DFT results

| crystal | symmetry | case | theory | remark | ionization energy [eV] | expt. |
|---|---|---|---|---|---|---|
| MgSiN2 (magnesium silicon nitride) | No. 156 | (11-20) surface plane, t_film = 6.2 Å | r2SCAN | - | 5.10 | - |
| (10-10) ordered KCl0.5Br0.5 surface | No. 166 | t_film = 7.6 Å | rSCAN | - | 5.27 | - |
| NaSbO2 (sodium antimonite) | No. 15 | (001) surface plane, t_film = 10.9 Å | r2SCAN | - | 4.93 | - |
| CdO (cadmium oxide) | No. 225 | (001) surface plane, t_film = 4.7 Å | RPBE | - | 4.79 | - |
| (10-10) 4H-silicon carbide surface | No. 186 | slab thickness 10.7 Å, H-passivated | LAK | - | 5.26 | - |
| (110) chalcopyrite-type zinc tin phosphide surface | - | t_film = 7.9 Å | vdW-DF-cx | - | 5.09 | ZnSnP2 (I-42d): ionisation energy 5.2 eV |
| (0001) alpha-quartz silica surface | - | t_film = 9.1 Å | PBEsol | - | 8.38 | SiO2 (amorphous): ionisation energy 9.4 eV |
| ordered Sb2Se1.5Te1.5 | No. 6 | free-standing 2D crystal, layer number N = 1 | HSE06@PBE | doubtful | 5.54 | - |
| (100) ordered In0.25Ga0.25Al0.5N surface | No. 82 | t_film = 6.8 Å | r2SCAN+D3(BJ)-ATM | - | 5.06 | - |
| (100) TaNbO5 surface | No. 31 | t_film = 9.5 Å | LDA | - | 6.43 | - |
| AlNbO4 (aluminum niobate) | No. 4 | (100) surface plane, t_film = 14.6 Å | PBEsol | - | 7.51 | - |
| (11-20) InGaNAs surface | No. 156 | t_film = 3.8 Å | PBE | - | 5.29 | - |